DFT results

Calculations on tetragonal europium platinum germanide (EuPtGe₃) [I4mm] with DFT-r2SCAN yield a magnetization M of 1.4 μB/atom. Measurements on EuPtGe3 (I4mm) find a saturation moment per atom of 1.3 μB (BaNiSn3-type tetragonal, single crystal, in a saturating field, 1.85 K, magnetisation).
Calculations on tetragonal Ti₈Mn₂CoRh₅ intermetallic [I4/mmm] with DFT-r2SCAN (remark: doubtful) yield a magnetization M of 0.1 μB/atom.
Calculations on RhNi3 [I4/mmm] with DFT-PBEsol yield a magnetization M of 0.7 μB/atom.
Calculations on a (101̄1) slab of rhombohedral TiPt₂Al₄ intermetallic [R3̄m] (film thickness 10.9 Å) with MVS yield a magnetization M of 0.1 μB/atom.
Calculations on the (110) surface of MnPtCuAl [F-43m] (8.5 Å film) with DFT-HSE06 yield a magnetization M of 1.1 μB/atom.
Calculations on orthorhombic W₄MnCr₇Ge₂Si₂ [Fmm2] with DFT-PBEsol yield a magnetization M of 0.2 μB/atom.
With DFT-r2SCAN, we obtain for Ti4Co3Pd [C2/m] a magnetization M of 0.3 μB/atom.
With DFT-HSE06, we obtain for a (110) slab of cubic RuFeRhGa intermetallic [F4̄3m] (film thickness 4.2 Å) a magnetization M of 1.3 μB/atom.
Calculations on orthorhombic manganese cobalt germanide (MnCoGe) [Pnma] with DFT-PBEsol yield a magnetization M of 1.2 μB/atom. When MnCoGe (Pnma) is measured, the net moment is 1.38 μB/atom.
Calculations on tetragonal Fe₄CoAl intermetallic [P4/mmm] with BEEF-vdW yield a magnetization M of 1.8 μB/atom.
With DFT-PBEsol, we obtain for double perovskite MgNd₂TiO₆ a magnetization M of 0.6 μB/atom.
With DFT-r2SCAN, we obtain for the (10-10) surface of Mn2Co3Ge [P-3m1] (3.5 Å film) a magnetization M of 2.1 μB/atom.
With r2SCAN+rVV10, we obtain for a (112̄0) slab of trigonal rubidium magnesium chromium fluoride (RbMgCrF₆) [P312] (film thickness 10.5 Å) a magnetization M of 0.3 μB/atom.
Calculations on a (100) slab of tetragonal Ti₆IrCo intermetallic [I4/mmm] (film thickness 10.6 Å) with DFT-r2SCAN (remark: doubtful) yield a magnetization M of 0.0 μB/atom.
With DFT (LDA), we obtain for MnFe2Ni2 [R-3m] a magnetization M of 1.8 μB/atom.
Calculations on orthorhombic hafnium titanium vanadium oxide (HfTi₂VO₈) [Immm] with DFT-r2SCAN yield a magnetization M of 0.1 μB/atom.
Calculations on a (100) slab of monoclinic Co₂Pt₃Ni₄ intermetallic [C2/m] (film thickness 10.4 Å) with HISS (remark: doubtful: the run may have ended in a false, metastable or unconverged electronic or spin state) yield a magnetization M of 1.0 μB/atom.
Calculations on a (112̄0) slab of trigonal magnesium chromium fluoride (MgCrF₆) [P312] (film thickness 12.0 Å) with DFT-PBEsol yield a magnetization M of 0.2 μB/atom.
Calculations on a fcc Co(111) slab (film thickness 10.0 Å) with DFT-r2SCAN yield a magnetization M of 1.8 μB/atom.
With sX-LDA, we obtain for a beta-Ni₂P₂O₇(110) slab (film thickness 14.9 Å) (remark: not the ground state) a magnetization M of 0.4 μB/atom.
With DFT-PBEsol, we obtain for the (110) surface of SrV3O8 [C2/m] (4.7 Å film) a magnetization M of 0.1 μB/atom.
Calculations on a (010) slab of monoclinic vanadium iridium telluride (V₂IrTe₆) [C2/m] (film thickness 7.9 Å) with DFT-HSE06 yield a magnetization M of 0.3 μB/atom.
Calculations on monoclinic Mn₂Pt₂Ni₇ intermetallic [C2/m] with DFT-PBEsol yield a magnetization M of 1.0 μB/atom.
Calculations on a (100) slab of tetragonal FeCo₂Pt intermetallic [I4̄m2] (film thickness 7.2 Å) with DFT-r2SCAN yield a magnetization M of 1.8 μB/atom.
Calculations on a perovskite GdVO₃(001) slab (film thickness 7.9 Å) with DFT-PBEsol (remark: not the ground state) yield a magnetization M of 1.8 μB/atom.
With DFT-PBEsol, we obtain for tetragonal Ir₂Ni₅Pt₇Ag₂ intermetallic [I4̄2m] (remark: doubtful) a magnetization M of 0.2 μB/atom.
Calculations on hexagonal manganese zinc carbide (Mn₂ZnC) [P6₃/mmc] with DFT-r2SCAN yield a magnetization M of 1.2 μB/atom.
With DFT-r2SCAN, we obtain for Fe5CoAl6 [Cmmm] a magnetization M of 0.5 μB/atom.
With TASK, we obtain for a tetragonal GdCuOSe(100) slab [P4/nmm] (film thickness 7.8 Å) a magnetization M of 1.8 μB/atom.
Calculations on the (100) surface of TiV6Mn2 [C2/m] (4.4 Å film) with DFT-r2SCAN (remark: doubtful) yield a magnetization M of 1.5 μB/atom.
Calculations on tetragonal U₂O₂Te [I4/mmm] with DFT-PBEsol yield a magnetization M of 1.2 μB/atom.
Calculations on a (110) thin film of TiRh₂Al₃ intermetallic (~8 Å thick, indexed on the ordered crystal's axes, outermost Al replaced by Co) with DFT-r2SCAN (remark: doubtful) yield a magnetization M of 0.5 μB/atom.